Computed values

LaIrSbO6 [P312], (11-20) surface, 7.9 Å film | HSEsol (remark: doubtful: this k-mesh is coarse for a metal) | work function Φ 5.6 eV
CrRh2Co intermetallic [I4/mmm] | PBEsol+DMFT | largest local d moment surviving at long times in the paramagnet 1.467 Bohr magnetons | max. d-shell μ_inst 2.576 Bohr magnetons
SrCuSF [P4/nmm], (100)-oriented surface, film thickness 5.8 Å | HISS | computed bandgap energy 2.4 eV; vs measured: bulk SrCuSF (P4/nmm): band gap = 3.1 eV
wolframite-type ScNbO4 [P2/c], Al substituting for Sc, 1 in 4 | DFT-r2SCAN | energy of substitution 2.1 eV
CrCo5 [Cm], (010) surface, 6.2 Å film | DFT-r2SCAN (remark: doubtful: the cells may be in different spin or electronic states, so their differences needn't come from the stated change) | work function Φ 4.1 eV
D022 TaAl3 | OFR2 | electronic DOS in a window of about ±0.4 eV centered on the Fermi energy 0.175 states/eV per atom
Ni6Cu5Al [Immm], Ag substituting for Cu (site 3 of 3), 1 in 15 | r²SCAN+SOC | electronic DOS in a window of about ±0.4 eV centered on the Fermi energy 1.025 states/eV per atom
yttrium copper phosphide (YCuP) [P-6m2], (11-20)-oriented surface, film thickness 5.8 Å | DFT-HSE06 | computed bandgap energy 0.0 eV
BaMgAg intermetallic, (001) thin film, thickness ≈ 9 Å, indices referred to the ordered cell, Ca substituted for the outermost Ba | DFT-HSE06 | electronic DOS in a window of about ±0.2 eV centered on the Fermi energy 0.538 states/eV per atom
Ta2Ru3Co3 intermetallic [P-4m2], Zr_Ta (next to 8 Co and 4 Ru), 1 out of 8 | DFT-HSE06 | electronic DOS in a window of about ±0.4 eV centered on the Fermi energy 0.641 states/eV per atom
Li2CdTl intermetallic [F-43m], (110)-oriented surface, film thickness 4.8 Å | DFT-PBEsol | electronic DOS in a window of about ±0.2 eV centered on the Fermi energy 0.375 states/eV per atom
Ga2AsSb [P1], Cd_Ga (site 4 of 4), 1 out of 16 | DFT-HSE06 | computed widest DOS gap near the Fermi level E_F 0.365 eV | computed ε(lowest unoccupied) − ε(highest occupied) 0.000 eV; vs measured: undoped GaAs0.5Sb0.5 (alloy, F-43m): band gap = 0.81 eV
Hf4FeIr3 intermetallic [I4/mmm], neutral V_Ir (8-fold site), supercell of 32 atoms | r²SCAN+rVV10 (remark: doubtful) | net spin magnetization integrated over the cell 5.014 Bohr magnetons
TiTa3Mo4 intermetallic [P4/mmm], neutral V_Ta (site 2 of 3), supercell of 32 atoms | optB88-vdW | electronic DOS in a window of about ±0.4 eV centered on the Fermi energy 0.968 states/eV per atom
beryllium zinc selenide (BeZnSe2) [Pmc21], neutral V_Se (site 2 of 2), supercell of 32 atoms | GW (G₀W₀@r²SCAN) | computed widest DOS gap near the Fermi level E_F 3.213 eV | computed ε(lowest unoccupied) − ε(highest occupied) 3.213 eV
HfTe [P4/nmm], sheet, 3 layers | MS0 | electronic DOS in a window of about ±0.2 eV centered on the Fermi energy 0.658 states/eV per atom